Task: estimate the LDA result for WMoS3Te (space group P3m1, no. 156) (biaxial ε∥ = -1.5%, (0001) plane).
Answer: total energy per atom referenced to zero strain 7.705 meV/atom and mean in-plane stress σ∥ (positive = tensile) -4.307 GPa

Task: estimate the PET-OMAD-S (machine-learned potential) result for HfSiC2 (space group P63mc, no. 186) (P = 7.5 GPa).
Answer: cell volume per atom 12.5 Å3/atom

Q: What does PBE give for MnNiAs (space group Pnma, no. 62)?
A: The cell volume per atom is 13.4 Å3/atom.

Task: estimate the PBE result for WMoN2 (space group P-3m1, no. 164) (-1.5% biaxial strain in (0001), no Poisson relaxation).
Answer: DOS near EF (about ±0.2 eV) 0.439 states/eV per atom, average electron speed at the Fermi level 7.400 10⁵ m/s, total energy per atom referenced to zero strain 12.24 meV/atom and mean in-plane stress σ∥ (positive = tensile) -13.10 GPa

Q: What does r2SCAN give for CsBe3NiF9 (space group P-6c2)?
A: The maximum atom-resolved spin moment is 1.790 μB.

Task: estimate the PBE result for Cd2In3GaO8 (space group R-3m) (-0.8% biaxial strain in the (0001) plane).
Answer: out-of-plane strain ε⊥ for the (0001) orientation 0.695 %

Q: What does PET-OMat-S (machine-learned potential) give for MoNbCo6 (space group P-6m2, no. 187)?
A: The cell volume per atom is 11.8 Å3/atom.

Q: What does PET-MAD-S 1.6 (machine-learned potential) give for ZrHfO4 (space group P-4m2, no. 115) (biaxial ε∥ = -1%, (001) plane)?
A: The total energy per atom referenced to zero strain is 4.171 meV/atom and the mean in-plane stress σ∥ (positive = tensile) is -6.046 GPa.

Task: estimate the GW (G₀W₀@PBE) result for Mo2S3Se (space group P3m1, no. 156).
Answer: theoretical E_gap 1.12 eV
When Mo2S3Se (alloy, P63/mmc) is measured, the optical gap is 1.79 eV (1 layer, photoluminescence).

Task: estimate the r²SCAN+rVV10 result for WMo3O12 (space group Pm, no. 6) (biaxial ε∥ = +0.5%, (001) plane).
Answer: effective mass of electrons 1.02 m₀

Task: estimate the PBEsol result for ZrWO5 (space group Pmn21) (+2.4% biaxial strain in the (010) plane).
Answer: hole eff. mass (directional harmonic avg.) 2.647 m₀, total energy per atom referenced to zero strain 16.77 meV/atom and mean in-plane stress σ∥ (positive = tensile) 7.415 GPa

Q: What does PBE0@PBE give for Hf2GeSiO8 (space group I-4, no. 82) (P = 3 GPa)?
A: The theoretical Eg^dir is 7.550 eV.

Task: estimate the PBEsol result for PbCaZr2O6 (space group R3m, no. 160).
Answer: formation energy from the elements -2.93 eV atom⁻¹

Task: estimate the PBEsol result for ReSeO6 (space group P6/mmm).
Answer: formation energy from the elements -0.92 eV atom⁻¹

Task: estimate the PET-OMat-S (machine-learned potential) result for Ni3Cu3Sn2 (space group Pmm2, no. 25) (P = 2 GPa).
Answer: cell volume per atom 13.4 Å3/atom

Q: What does PBEsol give for Sr2HfTiO6 (space group I4/m) (+1.2% biaxial strain in the (001) plane)?
A: The cell volume per atom is 12.8 Å3/atom.